Simulation summary

Crystal & Symmetry & Method & Remark & Result & experimental value \\
\hline
C$_{20}$H$_{20}$F$_6$O$_4$PS$_{12}$ & P$\bar{1}$ & r²SCAN+D3(BJ) & doubtful: two programs disagree under rVV10 & unit-cell parameter a 5.680 angstrom & a = 5.781, b = 9.22, c = 15.784 Å (single crystal, 293 K, single-crystal X-ray diffraction, on the paper's own axes) \\
ordered IrPdSb$_{0.5}$As$_{0.5}$ & P4mm & r²SCAN & - & V/N 17.0 Å³ per atom & - \\
AlAgRhTi & I$\bar{4}$m2 & vdW-DF-cx & - & density of states N(E) averaged over approximately E$_F$ ± 0.2 eV 0.842 states/eV per atom; average Fermi velocity 2.515 10⁵ m/s & - \\
GaCoRuZr & F$\bar{4}$3m & HSE06 & without LO-TO splitting & highest optical phonon frequency at Γ 240 1/cm & - \\